{"formula": "Cd2ZnS2Se", "sg": "Imm2", "xc": "HSE06@PBE", "calculated minimum vertical band gap [eV]": 1.753}
{"formula": "trigonal ordered In₀.₂₅Ga₀.₇₅Te₀.₅Se₀.₅", "sg": "P3m1", "case": "at 2 GPa", "xc": "HSE06", "calculated minimum vertical band gap [eV]": 0.657}
{"formula": "monoclinic PtHfS₄", "sg": "P2/m", "case": "ε_[001] = -1.6%, uniaxial", "xc": "rev-vdW-DF2", "calculated minimum vertical band gap [eV]": 0.900}
{"formula": "trigonal YLuO₃", "sg": "P3m1", "case": "+1% uniaxial deformation along [112̄0], cell otherwise fixed", "xc": "mBJ", "calculated minimum vertical band gap [eV]": 6.403}
{"formula": "rock-salt NaF", "case": "ε_[110] = -1%, uniaxial", "measured": "unstrained NaF (Fm-3m): band gap 11.5 eV", "xc": "r2SCAN", "calculated minimum vertical band gap [eV]": 6.977}
{"formula": "trigonal Ge₂SbAsTe₅", "sg": "P3m1", "xc": "LDA", "remark": "doubtful: the gap is so narrow that the bands may be crossed or inverted", "calculated minimum vertical band gap [eV]": 0.239}
{"formula": "monoclinic AlCuCl₂Br₂", "sg": "Cm", "measured": "AlCuCl2Br2 (alloy, P-42c): optical gap 4.39 eV (diffuse reflectance onset)", "xc": "PBEsol0", "calculated minimum vertical band gap [eV]": 3.880}
{"formula": "pre-perovskite TiPbO₃", "sg": "I4/m", "case": "+1.5% isotropic strain within the (001) plane", "xc": "PBE", "calculated minimum vertical band gap [eV]": 2.431}